SevenNet-l3i5 (machine-learned potential) gives HfO₂ (hafnium oxide) (space group #61) a volume of 11.7 Å³/atom. As measured, HfO2 (Pbca) has a volume of 11.04 Å³/atom (diffraction). PET-OMat-S (machine-learned potential) gives In₅GaAs₂P₄ (space group #1) a volume of 26.4 Å³/atom. PET-OMat-S (machine-learned potential) gives tetragonal PtS a volume of 19.0 Å³/atom. Experiment gives it a volume of 18.36 Å³/atom (diffraction). PET-OMat-S (machine-learned potential) predicts that beta-MoNi₄ has a volume of 11.6 Å³/atom. Experimentally, it has a volume of 11.66 Å³/atom (diffraction). MS2 predicts that Al₃GaN₄ (aluminum gallium nitride) (space group #221) has a volume of 8.6 Å³/atom. PET-OMAD-S+D3(BJ) (machine-learned potential) gives WMo₂S₆ (tungsten molybdenum sulfide) (space group #8) a volume of 16.3 Å³/atom. DFT (r2SCAN) gives the Ag-Cu-Sn compound AgCuSn (space group #139) a volume of 18.4 Å³/atom. PBE+D3 gives Sr₂CuO₂I₂ (space group #139) a volume of 23.6 Å³/atom. DFT-PBEsol predicts that beta-tin-type InSb (space group I-4m2) has a volume of 26.8 Å³/atom. Experiment gives InSb (F-43m) a volume of 34.12 Å³/atom (diffraction). DFT (LDA) gives BN (space group P-6m2) a volume of 8.5 Å³/atom. Experiment gives BN (F-43m) a volume of 5.91 Å³/atom (diffraction). r2SCAN+rVV10 gives YAl₃O₆ (yttrium aluminum oxide) (space group #146) a volume of 9.5 Å³/atom. EAM (force field) predicts that the Pt-Au compound PtAu (space group #187) has a volume of 17.1 Å³/atom. DFT-PBEsol gives WSO2 (space group P4/mmm) a volume of 17.0 Å³/atom. MACE-MPA-0 (machine-learned potential) gives the Ti-W-Al compound TiWAl₆ (space group #12) a volume of 14.9 Å³/atom. MACE-MPA-0+D3(BJ) (machine-learned potential) gives GaAl₄Sb₅ (gallium aluminum antimonide) (space group #160) a volume of 28.9 Å³/atom. DFT-PBEsol predicts that ScAlN₂ (scandium aluminum nitride) (space group #8) has a volume of 9.8 Å³/atom. DFT-PBE predicts that Mg2ZnO3 (space group Immm) has a volume of 9.8 Å³/atom. PET-OMat-S (machine-learned potential) predicts that Ce₂O₃ (cerium oxide) (space group #164) has a volume of 15.4 Å³/atom. In the lab, Ce2O3 (P321) shows a volume of 15.80 Å³/atom (diffraction). DFT-PBEsol predicts that ZrSiGeO6 (space group P2) has a volume of 18.2 Å³/atom. PET-MAD-S 1.6+D3(BJ) (machine-learned potential) gives zinc-blende CdSe a volume of 28.4 Å³/atom. When CdSe (P63mc) is measured, the volume is 28.05 Å³/atom (diffraction). DFT-PBE predicts that Li₂ScNbS₄ (lithium scandium niobium sulfide) (space group #10) has a volume of 17.0 Å³/atom. DFT-PBEsol predicts that TiC (space group I4/mmm) has a volume of 9.9 Å³/atom. When TiC (Fm-3m) is measured, the volume is 10.13 Å³/atom (diffraction). PET-OMat-S (machine-learned potential) predicts that NbIrSi (niobium iridium silicide) (space group #62) has a volume of 15.1 Å³/atom. In the lab, NbIrSi (Pnma) shows a volume of 14.76 Å³/atom (diffraction). PET-OMat-S+D3(BJ) (machine-learned potential) gives MoSeTe (space group #8) a volume of 22.1 Å³/atom.